Computed values

1. Pt10AuAlP2 (platinum gold aluminum phosphide) [Pmmm]: MACE-MPA-0 (machine-learned potential) volume 15.5 Å^3/atom
2. LiAgTa2O6 [R3], -2% biaxial strain in the (0001) plane: GGA-PBE E_strain 6.997 meV per atom, mean biaxial stress (tension positive) -4.450 GPa
3. CuBiSbCl [P3m1]: PET-MAD-S 1.6+D3(BJ) (machine-learned potential) lowest zone-center optical phonon frequency (negative if imaginary) 41.90 cm^-1
4. B27 iron monoboride, (001)-plane biaxial strain: +2%: GGA-PBE (remark: doubtful) E_strain 9.516 meV per atom
5. InAlSb2 [P-4m2], -1.5% biaxial strain in the (001) plane: DFT-LDA volume 30.7 Å^3/atom
6. AlBAs2 [P3m1]: r2SCAN meta-GGA theoretical electronic band gap 0.54 eV
7. arsenic anhydride [Fdd2], (100)-plane biaxial strain: -1.2%: GGA-PBEsol average electron effective mass 0.45 m_e
8. Sn3MoSe8 (tin molybdenum selenide) [P-6m2]: rVV10 formation energy from the elements -0.14 eV atom⁻¹
9. ZrIr3B2 (zirconium iridium boride) [P6/mmm]: SevenNet-l3i5 (machine-learned potential) volume 13.2 Å^3/atom
10. Re-Al compound Re2Al [I4/mmm]: RPBE density of states within about 0.2 eV of the Fermi energy 0.449 states/eV per atom, mean Fermi speed 4.870 10⁵ m/s
11. glaserite K3NaS2O8, (10-10)-plane biaxial strain: +2.4%: PBE0@PBE theoretical min. direct gap 8.095 eV
12. Ti-W-Al compound Ti2WAl5 [Pmm2], (001)-plane biaxial strain: +2%: DFT-LDA density of states within about 0.2 eV of the Fermi energy 0.561 states/eV per atom
13. Si2GeO6 [C222], +2% biaxial strain in the (010) plane: rigid-ion Morse (force field) E_strain 6.668 meV per atom, mean biaxial stress (tension positive) 3.581 GPa
14. tetragonal tungsten silicide [I4/mmm], (001)-plane biaxial strain: -0.8%: GGA-PBE εzz (z normal to the (001) plane) 0.295 %
15. Ti-W compound TiW [R3]: GGA-PBE (remark: doubtful: it includes the strain energy of another functional's geometry) formation energy from the elements 0.05 eV atom⁻¹
16. TiVO4 [Cmmm], +1.6% biaxial strain in the (100) plane: GGA-PBE density of states within about 0.2 eV of the Fermi energy 0.499 states/eV per atom, spin polarisation near the Fermi level 99.67 %, largest local magnetic moment (spin contribution) 0.837 μB
17. YSc2N3 (yttrium scandium nitride) [Immm], ε_[100] = +0.5%, uniaxial: GGA-PBEsol (remark: without LO-TO splitting) highest Γ-point phonon frequency 545 cm^-1
18. TiTaC2 (titanium tantalum carbide) [P4/mmm]: r2SCAN meta-GGA volume 10.7 Å^3/atom
19. Ag-Al compound AgAl [P-6m2], (0001)-plane biaxial strain: +0.8%: GGA-PBE volume 17.1 Å^3/atom [measured: unstrained AgAl (R-3m): volume 17.18 Å³/atom (diffraction)]
20. scandium orthotantalate [Cmc21], under 5 GPa: r2SCAN meta-GGA volume 12.2 Å^3/atom
21. TiVC2 (titanium vanadium carbide) [R-3m]: MS2 density of states within about 0.2 eV of the Fermi energy 0.408 states/eV per atom, mean Fermi speed 4.253 10⁵ m/s
22. GaIn2PAs2 [P3m1]: HSEsol theoretical min. direct gap 0.691 eV
23. barium metatitanate [Pm], (001)-plane biaxial strain: +1.5%: GGA-PBE E_strain 2.437 meV per atom, mean biaxial stress (tension positive) 1.317 GPa
24. In4Al2P3Sb3 [P3m1], ε_[0001] = +0.75%, uniaxial: GGA-PBE E_strain 0.449 meV per atom, uniaxial stress (tension positive) 0.656 GPa
25. Na2CuClBr2 [P3m1]: HSE06 hybrid DFT theoretical electronic band gap 3.39 eV
26. face-centered cubic cobalt metal: GGA-PBEsol Debye temperature (elastic) 533.5 K [measured: Debye temperature 410 K (cubic)]
27. MgMnF4 [Cmmm], on the lattice of MgCoF4: GGA-PBE largest local magnetic moment (spin contribution) 4.459 μB
28. HfZrGe2O8 [P2]: GGA-PBE volume 12.6 Å^3/atom
29. Zn-Ti-Ir compound ZnTiIr2 [Fm-3m]: r2SCAN meta-GGA (remark: doubtful) density of states within about 0.2 eV of the Fermi energy 0.084 states/eV per atom
30. Ag5NI2 [R-3m]: PET-OMat-S (machine-learned potential) volume 23.3 Å^3/atom
31. InSc3O6 (indium scandium oxide) [Cm], at the lattice parameters of InGa3O6: GGA-PBE average electron effective mass 0.57 m_e
32. CdHgBeTe3 (cadmium mercury beryllium telluride) [P3m1]: PBE+D3(BJ) theoretical electronic band gap 0.48 eV